Calculated properties

## Cs4ZnCdSb2H2 (Pm)
r²SCAN results
cell volume per atom: 37.7 Å^3/atom

## Pu2O2S (P-3m1), +0.8% uniaxial strain along [0001]
r²SCAN results
cell volume per atom: 17.8 Å^3/atom
measured: unstrained Pu2O2S (P-3m1): volume = 18.13 Å³/atom (diffraction)

## ZrNb6Au (Amm2)
r²SCAN results
cell volume per atom: 18.4 Å^3/atom

## Hg4S3Se (P-4m2)
PBEsol results
cell volume per atom: 26.4 Å^3/atom

## Sn4Zn4Te3Se5 (Cm)
rev-vdW-DF2 results
cell volume per atom: 28.5 Å^3/atom

## GaVO4 (I41/a)
PBEsol results
remark: doubtful: a label or description may not fit the structure that was computed
cell volume per atom: 12.0 Å^3/atom

## Ti4AgAl5 (P4/mmm), +1.6% uniaxial strain along [001]
EAM (force field) results
cell volume per atom: 17.5 Å^3/atom

## TiRuBr6 (P-31m), +0.5% biaxial strain in the (0001) plane
r2SCAN+rVV10 results
cell volume per atom: 27.4 Å^3/atom

## Pd7PbP2 (I4/mmm)
r²SCAN results
cell volume per atom: 15.9 Å^3/atom

## AuInSnTe4 (I-4)
r²SCAN results
cell volume per atom: 34.6 Å^3/atom

## KPbTa2O6 (Fm-3m), +1% uniaxial strain along [110]
r²SCAN results
cell volume per atom: 13.1 Å^3/atom

## W2Co3Ag3 (Amm2), at 2.5 GPa
r²SCAN results
cell volume per atom: 14.2 Å^3/atom

## Cu6Si (P4/mmm)
PET-OMat-S (machine-learned potential) results
cell volume per atom: 12.8 Å^3/atom

## ZnTe (R3m)
HSE06 results
cell volume per atom: 29.0 Å^3/atom
measured: ZnTe (F-43m): volume = 28.22 Å³/atom (diffraction)

## Ca6CrSO7 (F-43m)
r²SCAN results
cell volume per atom: 15.1 Å^3/atom

## Cd2HgSe3 (Imm2)
MACE-MPA-0 (machine-learned potential) results
cell volume per atom: 30.6 Å^3/atom

## HgMg2S3 (P3m1)
LDA results
cell volume per atom: 22.8 Å^3/atom

## ScInCS (P2/m), +1% uniaxial strain along [001]
r²SCAN results
cell volume per atom: 16.2 Å^3/atom

## Al3GaN3P (Pm)
PBEsol results
cell volume per atom: 12.7 Å^3/atom

## Hf3Zr3N2 (R32), at 9 GPa
N12 results
cell volume per atom: 16.3 Å^3/atom

## YbPt (Pm-3m), -1.2% biaxial strain in the (111) plane
PBEsol results
cell volume per atom: 18.4 Å^3/atom
measured: unstrained YbPt (Pnma): volume = 20.63 Å³/atom (diffraction)

## Ta7Mo (R-3m), +1.2% uniaxial strain along [1-100]
PET-OMat-S (machine-learned potential) results
cell volume per atom: 18.0 Å^3/atom

## N (C2221)
r2SCAN+D3(BJ) results
remark: doubtful: two programs disagree under rev-vdW-DF2
cell volume per atom: 19.5 Å^3/atom

## La2NiLiGe4 (Amm2)
PBEsol results
cell volume per atom: 19.3 Å^3/atom

## Mo3S4 (R-3), at 6 GPa
SOGGA results
cell volume per atom: 17.2 Å^3/atom
measured: Mo3S4 (R-3) at ambient pressure: volume = 18.99 Å³/atom (diffraction)

## Cu3Ni3Cd2 (Pmmm)
PBEsol results
cell volume per atom: 12.7 Å^3/atom

## Rb2MoOCl5 (I4mm), +2% biaxial strain in the (110) plane
PBEsol results
cell volume per atom: 27.1 Å^3/atom

## KCu4S3 (P4/mmm), +1% biaxial strain in the (001) plane
MACE-MPA-0 (machine-learned potential) results
cell volume per atom: 18.1 Å^3/atom

## BaLa2O2 (I4/mmm), +2% biaxial strain in the (110) plane
PBEsol results
cell volume per atom: 34.0 Å^3/atom

## HfZr3NbN5 (Imm2)
r²SCAN results
cell volume per atom: 11.7 Å^3/atom

## Mn3Ir (I4/mmm)
PBEsol results
cell volume per atom: 11.4 Å^3/atom

## SrCaTi4O10 (P1), -2% biaxial strain in the (100) plane
HSE06 results
cell volume per atom: 12.7 Å^3/atom